Comparing methods with experiment: volume

C8H18N10S2 (P-1): calculated: r2SCAN+rVV10 8.98 Å³/atom | lab: 9.44 Å³/atom (173 K, diffraction)
CdGa2S4 (I-4): calculated: LDA 21.36 Å³/atom; PET-MAD-S 1.6 (machine-learned potential) 22.83 Å³/atom; HSE06+D3 21.82 Å³/atom | lab: 22.37 Å³/atom (diffraction)
C20H18N2O2S2 (P-1): calculated: r2SCAN+rVV10 9.27 Å³/atom | lab: 9.63 Å³/atom (100 K, diffraction)
CaPtGa (Pnma): calculated: r2SCAN+rVV10 19.54 Å³/atom; PET-OMat-S (machine-learned potential) 20.4 Å³/atom; r²SCAN 19.8 Å³/atom; PBEsol 19.41 Å³/atom; PBE 20.31 Å³/atom; PET-OMAD-S (machine-learned potential) 19.41 Å³/atom | lab: 20.14 Å³/atom (diffraction)
BaLa2CoS5 (I4/mcm): calculated: r²SCAN 24.09 Å³/atom; PBE 23.96 Å³/atom | lab: 23.61 Å³/atom (diffraction)
C7H7IN2O3 (P-1): calculated: r2SCAN+rVV10 10.8 Å³/atom | lab: 11.29 Å³/atom (120 K, diffraction)
roquesite (CuInS2): calculated: PBE0 21.5 Å³/atom; PBE 21.85 Å³/atom; PBEsol+D3(BJ) 20.21 Å³/atom; PBEsol 20.78 Å³/atom; HSE06 21.54 Å³/atom; LDA 20.11 Å³/atom; N12-SX 21.32 Å³/atom; r²SCAN 21.21 Å³/atom | lab: 21.20 Å³/atom (diffraction); 21.22 Å³/atom (diffraction)
C12H28N2O4Pd (P-1): calculated: r2SCAN+rVV10 8.5 Å³/atom | lab: 9.41 Å³/atom (293 K, diffraction)